{"formula": "BN", "sg": "P-6m2", "xc": "rev-vdW-DF2", "volume [Å³ per atom]": 9, "experiment": "BN (F-43m): volume 5.91 Å³/atom (diffraction)"}
{"formula": "ordered In0.8Ga0.2As", "sg": "No. 8", "xc": "PET-OMAD-S+D3(BJ) (machine-learned potential)", "volume [Å³ per atom]": 26}
{"formula": "Li3Sb", "sg": "Fm-3m", "xc": "PBE", "volume [Å³ per atom]": 18, "experiment": "volume 17.75 Å³/atom (diffraction)"}
{"formula": "Hf-Pt-Bi compound HfPtBi", "sg": "No. 107", "xc": "SevenNet-0 (machine-learned potential)", "volume [Å³ per atom]": 23}
{"formula": "NiSi2", "sg": "Fm-3m", "xc": "PBEsol", "volume [Å³ per atom]": 13, "experiment": "volume 13.17 Å³/atom (diffraction)"}
{"formula": "HfWO4 (hafnium tungsten oxide)", "sg": "No. 7", "xc": "PBE", "volume [Å³ per atom]": 11}
{"formula": "ordered In0.5Ga0.5Sb", "sg": "No. 156", "xc": "PBEsol", "volume [Å³ per atom]": 31}
{"formula": "ordered In0.75Ga0.25N", "sg": "No. 6", "xc": "PET-MAD-S 1.6 (machine-learned potential)", "volume [Å³ per atom]": 14}
{"formula": "ReCoSi2 (rhenium cobalt silicide)", "sg": "No. 4", "xc": "MACE-MPA-0 (machine-learned potential)", "volume [Å³ per atom]": 12}
{"formula": "Si3C5", "sg": "P-43m", "xc": "PET-OMat-S (machine-learned potential)", "volume [Å³ per atom]": 9}
{"formula": "InAg2AuO2 (indium silver gold oxide)", "sg": "No. 11", "xc": "r2SCAN", "volume [Å³ per atom]": 19}
{"formula": "NiAs-type RhBi", "sg": "No. 194", "xc": "SevenNet-l3i5 (machine-learned potential)", "volume [Å³ per atom]": 22, "experiment": "volume 20.55 Å³/atom (diffraction)"}